| compound | space group | case | expt. | functional | remark | result |
|---|---|---|---|---|---|---|
| ScInAl2N4 | Pm | - | - | PET-MAD-S 1.6 (machine-learned potential) | - | average volume per atom 13 Å³/atom |
| K4CdP2 | #166 | - | - | r²SCAN | - | average volume per atom 36 Å³/atom |
| α-LiFeO2-type lithium indium oxide | - | -1.2% (001) biaxial strain | - | PBE | - | ΔE vs. the undeformed cell 1.939 meV/atom; mean in-plane stress (negative in compression) -2.248 GPa |
| PbHfNP | - | 2D slab, biaxial in-plane strain ε = -1.5% | - | MACE-MPA-0 (machine-learned potential) | - | ΔE vs. the undeformed cell 4.155 meV/atom; average in-plane stress σ2D (+ tensile, − compressive) -1.689 N/m |
| Cu2GaAlSe4 | #82 | [001] axis strained uniaxially by -1.5% | - | PBE | - | average volume per atom 22 Å³/atom |
| B3PAs2 | #44 | +0.8% (100) biaxial strain | - | rev-vdW-DF2 | without LO-TO splitting | highest phonon wavenumber at q = 0 (without LO–TO splitting) 744 cm^-1 |
| spinel cobalt rhodite | - | -2% (001) biaxial strain | - | r²SCAN | - | calculated density 7.222 g cm⁻³; mean nearest-neighbour distance 1.982 Å; shortest O–neighbor distance in the first coordination shell 1.958 Å; first-shell O bond distance (max.) 2.056 Å; out-of-plane strain normal to (001) 2.359 % |
| ZnSnN2 | P-6m2 | - | - | vdW-DF-cx | - | average DOS within approximately ±0.2 eV of the Fermi level 0.259 states/eV per atom; ⟨vF⟩ 2.863 10⁵ m/s |
| GaAl2N3 | P3m1 | -3% biaxial strain in the (0001) plane | - | GLLB-SC | - | electron effective mass m* 0.33 mₑ |
| 6H-silicon carbide | - | - | - | PET-OMat-S (machine-learned potential) | - | energy relative to the R3m phase -0.21 meV/atom |
| SnGeSi10 | #8 | -1.2% (001) biaxial strain | - | PBEsol | - | first-shell Si bond distance (max.) 2.533 Å; out-of-plane strain normal to (001) 0.657 % |
| MgCd2S3 | #186 | -1% (10-10) biaxial strain | - | LDA | - | electron effective mass m* 0.15 mₑ |
| ScAl5N6 | #146 | - | - | PBEsol | - | calculated energy band gap 3.8 eV |
| CuAu-I-type Ga2SbAs | - | -0.8% (110) biaxial strain | - | MACE-MPA-0 (machine-learned potential) | - | ΔE vs. the undeformed cell 0.745 meV/atom; mean in-plane stress (negative in compression) -0.566 GPa |
| PbCdI4 | #156 | - | - | PET-OMAD-S+D3(BJ) (machine-learned potential) | - | average volume per atom 35 Å³/atom |
| NaBa3VO6 | #167 | - | - | r²SCAN | - | net magnetic moment μ 0.0 μB per atom |
| Ag2FeO2 | R-3m | - | - | PET-OMat-S (machine-learned potential) | doubtful: it relaxed to a cell whose proportions differ from the given one's by over 8% | lowest optical phonon frequency at Γ (imaginary shown as negative) -33.86 cm^-1 |
| vanadium disulfide | #186 | - | - | rev-vdW-DF2 | - | calculated energy band gap 0.0 eV |
| In3GaSe2S2 | #156 | (0001) plane strained biaxially by +4.5%, remaining dimensions unchanged | - | PBE+D3(BJ) | - | ΔE vs. the undeformed cell 28.59 meV/atom; mean in-plane stress (negative in compression) 3.489 GPa |
| CdInGaO4 | #160 | - | - | r²SCAN | doubtful: it includes the strain energy of another functional's geometry | formation energy from the elements -1.7 eV/atom |
| Y2HgP2Br2 | #160 | - | - | PBE | doubtful | average DOS within approximately ±0.4 eV of the Fermi level 0.156 states/eV per atom |
| MnBi2Se4 | #12 | -0.5% (001) biaxial strain | unstrained MnBi2Se4 (C2/m): ordered moment 3.45 μB (single crystal, for Mn, 4.2 K, single-crystal neutron diffraction) | PBEsol | - | highest spin magnetic moment among all atomic sites 4.068 μ_B; ΔE vs. the undeformed cell 0.401 meV/atom; mean in-plane stress (negative in compression) -0.425 GPa |
| SiSn | F-43m | - | - | PBE | - | energy relative to the Pm phase -22.10 meV/atom |
| CoGeTe2 | #12 | - | - | MACE-MPA-0 (machine-learned potential) | - | lowest optical phonon frequency at Γ (imaginary shown as negative) 54.30 cm^-1 |